First-principles data

With r²SCAN, we obtain for CoRh2Pd (R3m) a volume per atom of 13.5 Å^3/atom.

With r²SCAN, we obtain for the Nb-V-Ru compound NbV2Ru (Fm-3m) a volume per atom of 14.2 Å^3/atom.

With r²SCAN, we obtain for the Ba-Sc-Pt-Ga compound BaScPt2Ga2 (P-3m1) a volume per atom of 21.9 Å^3/atom.

Calculations on K3H3F2S2O8 (C2) with r²SCAN yield a volume per atom of 13.5 Å^3/atom.

With r²SCAN, we obtain for the Ba-Zn-Ga compound Ba2Zn6Ga3 (P-62m) a volume per atom of 21.9 Å^3/atom.

Calculations on the V-Ru-Ir compound V2RuIr (Amm2) with r²SCAN yield a volume per atom of 13.6 Å^3/atom.

Calculations on Cs2MgNp2S6 (C2/m) with r2SCAN+rVV10 yield a volume per atom of 30.2 Å^3/atom.

With r²SCAN, we obtain for ordered Sr0.2Ca0.8Au (P4/mmm) a volume per atom of 24.2 Å^3/atom.

Calculations on hexagonal FeMnP (P-62m) with r²SCAN yield a volume per atom of 11.5 Å^3/atom.

With r²SCAN, we obtain for Pt2AuZn (R-3m) a volume per atom of 15.4 Å^3/atom.

Calculations on NaTl3F6 (sodium thallium fluoride) (Fm-3m) with r²SCAN yield a volume per atom of 16.9 Å^3/atom.

With r²SCAN, we obtain for Pd14CuAu (Amm2) a volume per atom of 14.9 Å^3/atom.

With r2SCAN+rVV10, we obtain for Bi2Y4AsSe (P2/m) a volume per atom of 27.4 Å^3/atom.

Calculations on RbK2MnH6 (rubidium potassium manganese hydride) (Fm-3m) with r²SCAN yield a volume per atom of 15.5 Å^3/atom.

With r2SCAN+U, we obtain for RbKCrO3 (rubidium potassium chromium oxide) (P-1) a volume per atom of 16.2 Å^3/atom.

With r²SCAN, we obtain for Ca2MgIn6 (P6/mmm) a volume per atom of 25.9 Å^3/atom.

Calculations on EuY3V4O16 (europium yttrium vanadium oxide) (C222) with r²SCAN yield a volume per atom of 13.4 Å^3/atom.

Calculations on Na5SbS4Cl2 (Amm2) with r2SCAN+rVV10 yield a volume per atom of 25.2 Å^3/atom.

Calculations on tellurium disulfide (Pbcn) with r2SCAN+rVV10 yield a volume per atom of 28.6 Å^3/atom.

Calculations on AgV4Te8 (silver vanadium telluride) (R-3m) with r2SCAN+rVV10 yield a volume per atom of 26.6 Å^3/atom.

Calculations on ScIn7 (Fm-3m) with r²SCAN yield a volume per atom of 24.6 Å^3/atom.

Calculations on the Hf-Co-Al compound HfCoAl2 (Cmcm) with r²SCAN yield a volume per atom of 15.2 Å^3/atom.

With r²SCAN, we obtain for Sc4AsTe2S (P2/m) a volume per atom of 22.1 Å^3/atom.

Calculations on V6InSb (vanadium indium antimonide) (Pm-3) with r²SCAN yield a volume per atom of 15.8 Å^3/atom.

With r²SCAN, we obtain for YPt5Ge (yttrium platinum germanide) (P4/mmm) a volume per atom of 16.9 Å^3/atom.

With r²SCAN, we obtain for the Fe-Zn compound FeZn6 (Fm-3m) a volume per atom of 14.5 Å^3/atom.

With r²SCAN, we obtain for the Zr-Ti-In compound ZrTi4In (Cmmm) a volume per atom of 18.9 Å^3/atom.

In experiments on Y3Ni6Al2 (Im-3m), the volume is 16.10 Å³/atom (diffraction). Calculations on the Y-Ni-Al compound Y3Ni6Al2 (Im-3m) with r²SCAN yield a volume per atom of 15.9 Å^3/atom.

With r²SCAN, we obtain for Ti6Sn2As (titanium tin arsenide) (P-62m) a volume per atom of 17.9 Å^3/atom.

Calculations on Ag2TcF6 (P42/mnm) with r²SCAN yield a volume per atom of 15.9 Å^3/atom.

Calculations on Mg6RuTe2 (P-62m) with r²SCAN yield a volume per atom of 22.6 Å^3/atom.

As measured, C4H6N2O (C2/c) has a volume of 9.17 Å³/atom (100 K, diffraction). Calculations on C4H6N2O (C2/c) with r2SCAN+rVV10 yield a volume per atom of 8.7 Å^3/atom.